DFT results

Na2La4Ta2S11O [P1] by MACE-MPA-0+D3(BJ) (machine-learned potential) → transverse speed of sound in a polycrystal 2.279 km/s, elastic Debye temperature 271.5 K
MgY2Li [P4mm] by AM05 → density of states within about 0.2 eV of the Fermi level 1.224 states/eV per atom, mean Fermi velocity 2.188 10⁵ m/s
TaPtCuZn [F-43m] by GAM → lowest optical phonon at the zone centre (negative if imaginary) 131.9 cm⁻¹
cobaltite (cobalt sulfarsenide) by HSE06 → lattice constant a 5.545 Å, lattice constant b 5.552 Å, lattice constant c 5.540 Å, density 6.462 g/cm³, mean distance to the nearest neighbour 2.271 Å, mean distance from As to its 4 nearest neighbours 2.328 Å; vs experiment: a = 5.6 Å (cobaltite, on the paper's own axes), density 6.3 g/cm³ (cobaltite, specific gravity)
ferroelectric lithium niobate [R3c], -2% equibiaxial strain in (0001) by PBEsol → volume 10.2 Å³ per atom; vs experiment: unstrained LiNbO3 (R3c): volume 10.62 Å³/atom (300 K, diffraction)
ZrTiNbN3 [I4mm] by LAK → computed band gap 0.00 eV
Ca2Ag2Al [Immm] by PBEsol → elastic Debye temperature 266.9 K
TaZrVN3 [P3] by HSE06 → computed band gap 0.00 eV
KTiO3 [C2/m] by HSEsol+SOC → electron effective mass 1.24 electron masses
ordered SrMgSi0.5Ge0.5 [Pmc21] by PBEsol → volume 24.9 Å³ per atom
Ta2Nb7 [C2/m], +1% equibiaxial strain in (100) by r2SCAN → density of states within about 0.2 eV of the Fermi level 1.394 states/eV per atom, energy relative to the unstrained cell 1.481 meV/atom, mean in-plane stress, positive in tension 1.096 GPa
Ta2W3Mn [R-3m] by HSE06 (remark: doubtful) → bulk modulus 238 GPa